- Zr2Fe (I4/mmm, tetragonal): DFT-LDA volume 17 Å³/atom [measured: Zr2Fe (I4/mcm): volume = 19.01 Å³/atom (diffraction)]
- V4Cr (R-3m, rhombohedral): MACE-MPA-0 (machine-learned potential) volume 13 Å³/atom
- PtNi3 (P63/mmc, hexagonal): PET-OMat-S (machine-learned potential) volume 12 Å³/atom
- TiCo2AsP (P3m1, trigonal), 1 + 1 superlattice: r2SCAN meta-GGA volume 14 Å³/atom
- VW3 (Immm, orthorhombic): DFT (PBEsol) volume 15 Å³/atom
- Zr8TeSe2S (Cm, monoclinic), 1 + 1 superlattice: GFN1-xTB (tight binding) volume 27 Å³/atom
- SiGe (P21), 4 + 4 superlattice: SevenNet-0 (machine-learned potential) volume 20 Å³/atom
- Zn3Co (I4/mmm, tetragonal): DFT (PBEsol) volume 12 Å³/atom
- silicon(IV) selenide (SiSe2) (I-42d, tetragonal): PET-MAD-S 1.6 (machine-learned potential) volume 26 Å³/atom [measured: SiSe2 (Ibam): volume = 28.25 Å³/atom (diffraction)]
- D022 niobium trialuminide (I4/mmm, tetragonal): PET-OMAD-S (machine-learned potential) volume 16 Å³/atom
- Cs2Cu2SSe (Amm2, orthorhombic): r2SCAN meta-GGA volume 35 Å³/atom
- HfSn2 (Cmcm, orthorhombic): DFT (PBEsol) volume 22 Å³/atom
- Zr2CN (P4/mmm, tetragonal), 1 + 1 superlattice: HSE03 volume 12 Å³/atom
- Mn2CoIrPt4 (P4/mmm, tetragonal), 2 + 2 superlattice: r2SCAN meta-GGA (remark: not the ground state; doubtful) volume 14 Å³/atom
- 3R-NbS2 (R3m): HSE06+D3(BJ) volume 18 Å³/atom
- MgSc2O (R-3m, rhombohedral): DFT (PBEsol) volume 17 Å³/atom
- hcp elemental silver: DFT (PBEsol) volume 17 Å³/atom [measured: volume = 17.81 Å³/atom (diffraction)]
- Fe3CoPt2 (P2/m, monoclinic): DFT (PBEsol) volume 13 Å³/atom
- Ir2GaSn (P-6m2, hexagonal): SCAN+rVV10 volume 17 Å³/atom
- YLuNb2O8 (C2, monoclinic), 1 + 1 superlattice: MACE-MPA-0+D3(BJ) (machine-learned potential) volume 12 Å³/atom
- antiperovskite Sr3SnO (Pm-3m): r2SCAN+rVV10 volume 27 Å³/atom
- V2Fe (I4/mmm, tetragonal): r2SCAN meta-GGA (remark: doubtful) volume 13 Å³/atom
- ordered Mo0.5W0.5N (P-6m2, hexagonal), 1 + 1 superlattice: DFT (PBEsol) volume 10 Å³/atom
- ScAgCuIn (F-43m, cubic): HSE06 hybrid DFT volume 18 Å³/atom
- LaWN2 (P4/mmm): r2SCAN meta-GGA volume 14 Å³/atom
- lead diselenide (PbSe2) (Pnnm, orthorhombic): MACE-MPA-0 (machine-learned potential) volume 32 Å³/atom
- HfWSi (Pnma, orthorhombic): SG4 volume 16 Å³/atom
- FeCoC (P21212, orthorhombic), 2 + 2 superlattice: PET-OMat-S (machine-learned potential) volume 9 Å³/atom
- YLuTa2N4 (P-6m2, hexagonal), 2 + 2 superlattice: r2SCAN meta-GGA volume 12 Å³/atom
- Hf3Zr3PtPd (R-3, rhombohedral), 2 + 2 superlattice: DFT (PBEsol) volume 19 Å³/atom
- ZnIn2GeAs2P2 (Fmm2, orthorhombic), 1 + 1 superlattice: HSE06 hybrid DFT volume 24 Å³/atom
- B19 TiAu (Pmma, orthorhombic): SevenNet-l3i5 (machine-learned potential) volume 17 Å³/atom [measured: TiAu (Pm-3m): volume = 17.23 Å³/atom (diffraction)]